First-principles data

rhombohedral Nb3Ru2N5 (R-3m, no. 166), under 9 GPa pressure | DFT (PBE) | density of electronic states g(E) within roughly 0.2 eV on either side of the Fermi level: 0.355 states/eV per atom
InGaN2 (P3m1) | HSEsol | computed E_g^dir: 1.230 eV [experiment: In0.5Ga0.5N (alloy, wurtzite, P63mc): band gap = 1.75 eV (film, 295 K, optical absorption)]
monoclinic AlGaO3 (Cm, no. 8) | DFT (PBE) | computed E_g^dir: 3.106 eV [experiment: AlGaO3 (alloy, R-3c): band gap = 6.45 eV (film, XPS energy-loss onset)]
NbW7 (Im-3m) | MACE-MPA-0 (machine-learned potential) | cell volume per atom: 16.3 Å^3/atom
tetragonal niobium arsenide (NbAs) (I4_1md, no. 109), +3% axial strain in the [100] direction | r2SCAN meta-GGA | strain energy E_s: 9.163 meV atom⁻¹ | longitudinal stress in uniaxial tension (+) or compression (−): 5.476 GPa
Al2PAs (P3m1), -4.5% biaxial strain in the (11-20) plane, other dimensions held | DFT (PBEsol) | static dielectric constant ε_0: 10.8
Pb2YInSe5 (Cmc21) | DFT (PBEsol) | average electron effective mass: 0.26 m0
tetragonal Co3BN3 (P4/mmm, no. 123) | DFT (PBEsol) (remark: not the ground state) | density of electronic states g(E) within roughly 0.2 eV on either side of the Fermi level: 0.721 states/eV per atom | spin polarization ratio near the Fermi energy: 2.18 % | maximum local spin moment: 0.677 Bohr magnetons
hexagonal AlW6SiC4 (P-6m2, no. 187), -2% axial strain in the [1-100] direction | DFT (PBEsol) | cell volume per atom: 12.0 Å^3/atom
SnSiO4 (C2) | r2SCAN meta-GGA | average electron effective mass: 0.64 m0
Si7C (Amm2), -3.6% biaxial strain in the (001) plane, other dimensions held | DFT (PBEsol) | computed electronic band gap: 0.00 eV
monoclinic HgCd5Se3Te3 (Cm, no. 8), +1% axial strain in the [100] direction | Stillinger-Weber (force field) | cell volume per atom: 30.9 Å^3/atom
trigonal TaWSe2Te2 (P3m1, no. 156) | r2SCAN meta-GGA (remark: doubtful: it includes the strain energy of another functional's geometry) | formation energy from the elements: -0.48 eV per atom
orthorhombic HgCuAgI4 (P222, no. 16) | DFT (PBE) | computed E_g^dir: 0.649 eV
cubic cobalt (Co) (Fm-3m, no. 225) | r2SCAN meta-GGA | cell volume per atom: 10.9 Å^3/atom [experiment: volume = 11.17 Å³/atom (diffraction)]
trigonal ordered Ga0.5Al0.5N (P3m1, no. 156), ε_biax = +2.4% in the (0001) plane, all other strains zero | revPBE+D3(BJ) | direction-averaged hole mass m_h (harmonic mean): 0.558 m0
tetragonal ordered Ba0.5Sr0.5HfO3 (P4/mmm, no. 123), biaxially strained by -1.5% in the (001) plane | PET-MAD-S 1.6+D3(BJ) (machine-learned potential) | cell volume per atom: 13.8 Å^3/atom
monoclinic NiPtIr2Si4 (Pm, no. 6) | r2SCAN meta-GGA | shortest Ir–neighbor distance in the first coordination shell: 2.350 Å | longest Ir–neighbour distance in the first coordination sphere: 2.955 Å
trigonal ordered Mg0.125Cd0.875S0.75Se0.25 (P3m1, no. 156) | r2SCAN meta-GGA | cell volume per atom: 26.0 Å^3/atom
tetragonal Co6NbMo (P4/mmm, no. 123) | SevenNet-l3i5 (machine-learned potential) (remark: without LO-TO splitting) | highest phonon wavenumber at q = 0 (without LO–TO splitting): 276 cm⁻¹
rhombohedral InSbSTe2 (R3m, no. 160) | PET-OMat-S+D3(BJ) (machine-learned potential) (remark: doubtful: the cell is unstable against strain in DFT) | single-crystal elastic constant C44: 8.98 GPa | ν_H: 0.391
tetragonal GaAgCs2Cl6 (P4/mmm, no. 123) | DFT (PBEsol) | formation energy from the elements: -1.37 eV per atom
monoclinic CuKH2O2 (C2, no. 5) | DFT (PBEsol) | formation energy from the elements: -1.00 eV per atom
O1-NiO2 (P-3m1), -1% biaxial strain in the (0001) plane | DFT-LDA | strain energy E_s: 2.736 meV atom⁻¹ | mean biaxial stress (tension positive): -4.866 GPa
beta-cobalt aluminide | DFT (PBE) | density of electronic states g(E) within roughly 0.2 eV on either side of the Fermi level: 0.443 states/eV per atom | Fermi velocity averaged over the Fermi surface: 3.066 10⁵ m/s
orthorhombic sodium germanate (Na2GeO3) (Cmc2_1, no. 36) | PBE+D3 | average electron effective mass: 0.43 m0
hexagonal tungsten mononitride (WN) (P6_3mc, no. 186) | vdW-DF | formation energy from the elements: -0.28 eV per atom [experiment: WN (phase not stated): formation enthalpy = -24 kJ/mol]
orthorhombic VTaN2 (Pmm2, no. 25), -1% axial strain in the [100] direction | PET-OMAD-S (machine-learned potential) | strain energy E_s: 2.112 meV atom⁻¹ | longitudinal stress in uniaxial tension (+) or compression (−): -7.139 GPa
orthorhombic InCuKS3 (Imm2, no. 44) | PET-MAD-S 1.6 (machine-learned potential) | frequency of the lowest Γ-point optical mode (negative values denote imaginary frequencies): -191.5 cm⁻¹
SnZrHfS6, sheet, strained +2.4% along both in-plane axes | DFT (PBE) | IP: 6.79 eV
Hf2ZrSSe5 (P3m1), +0.8% biaxial strain in the (0001) plane | vdW-DF-C09 | computed E_g^dir: 0.908 eV
In2S3 (Cc) | HSE06@PBE | computed E_g^dir: 2.522 eV [experiment: In2S3 (β, I41/amd): smallest direct gap = 2.03 eV (300 K, optical)]